Compound	Symmetry	System	Functional	Remark	Calculated band gap [eV]	experiment
rhombohedral In3GaO6	R3	-	HSE06@PBE	-	2.61	-
orthorhombic SnGeN2	Ima2	ε_biax = -1.5% in the (010) plane	PBE0@PBE	-	1.82	-
monoclinic MgZn6O7	Cm	-	RPBE	-	1.25	-
orthorhombic GaAlAsSb	Pmm2	-	LDA	-	0.15	-
trigonal Sn3SiGe5C9	P31m	+2% biaxial (0001) strain at constant perpendicular cell length	LDA	-	1.38	-
4H-Ag	-	uniaxial strain ∥ [1-100]: +0.75%	SCC-DFTB (tight binding)	-	0.00	unstrained Ag (phase not stated): band gap = 0 eV (a metal, no gap)
monoclinic BiSc6InN8	C2/m	-	HSEsol	-	0.00	-
monoclinic In5AlAs6	Cm	same cell size and shape as In5AlSb6	PBE0	-	0.30	-
orthorhombic SnSi	Pmma	-	HSE06	doubtful: the step to a band edge, which was taken from another method's bands, may not hold here	0.00	-
monoclinic In3AlAs4	Pm	-	PBEsol	doubtful: the gap is so narrow that the bands may be crossed or inverted	0.09	-
trigonal Rb4PtPdC4	P-3m1	ε_biax = -1.5% in the (0001) plane	PBE0@PBE	-	3.10	-
rhombohedral Pt3SSe5	R3	ε_biax = +3% in the (0001) plane	r²SCAN+rVV10	-	0.00	-
rhombohedral Ag3BO3	R-3c	-	HSEsol	-	2.18	-
hexagonal Mn4HgPb	P-6m2	ε_biax = -1.2% in the (10-10) plane	WC	-	0.00	-
tetragonal SrCaTi2O6	I4mm	-	revPBE	-	1.97	-
Ge2SSe	P21/m	+1.5% uniaxial strain along [010], other dimensions held	HSE06@PBE	doubtful: the step to a band edge, which was taken from another method's bands, may not hold here	1.50	unstrained Ge2SSe (alloy, Pnma): band gap = 1.38 eV (polarised absorption and photoreflectance)
monoclinic Si5GeN8	Cc	-	HSE06@PBE	-	5.81	-
PtSeS	P3m1	-	rSCAN	-	0.25	-
cubic PbMgFeH6	F-43m	external pressure of 8 GPa	HSEsol	-	2.05	-
trigonal LaYO3	P3m1	+2.4% biaxial (0001) strain at constant perpendicular cell length	HSE06@PBE	-	5.69	-
rock salt TiN	-	uniaxial strain ∥ [110]: +1.5%	PBEsol	-	0.00	unstrained TiN (rock-salt (B1), Fm-3m): band gap = 0 eV (a metal, no gap)
orthorhombic GeSi2O6	C222	ε_biax = +1.6% in the (001) plane	HSE06@PBE	-	6.54	-
orthorhombic Mn2Fe2PtNi3	Amm2	-	PBE	-	0.00	-
hexagonal CdIn2GeO6	P-6m2	-	HSE06	-	0.00	-